We ran GGA-PBEsol on CoPdCu (P3̄m1) and found that its V/N is 12.3 A^3/atom.
We ran GGA-PBEsol on Na₃Ag₂ (P4/mmm) (P = 2 GPa) and found that its average DOS within approximately ±0.2 eV of the Fermi level is 0.272 states/eV per atom.
We ran rev-vdW-DF2 on SnBi4Te7 (P-3m1) (+0.75% biaxial strain in the (0001) plane) and found that its unit-cell parameter a is 4.472 Å, its length of lattice vector c is 23.93 Å, its ρ is 7.405 g/cm³, its nearest-neighbor distance averaged over all atoms is 3.132 Å, its minimum distance from Bi to its nearest neighbors is 3.094 Å and its maximum first-shell Bi–neighbour separation r_max is 3.288 Å. As measured, unstrained SnBi4Te7 (P-3m1) has a = 4.399, c = 23.988 Å (300 K, powder XRD).
We ran r²SCAN on TlAlH4 (P4/mmm) (remark: doubtful: it includes the strain energy of another functional's geometry) and found that its total energy with respect to the I4/mcm structure is 2.92 meV atom⁻¹.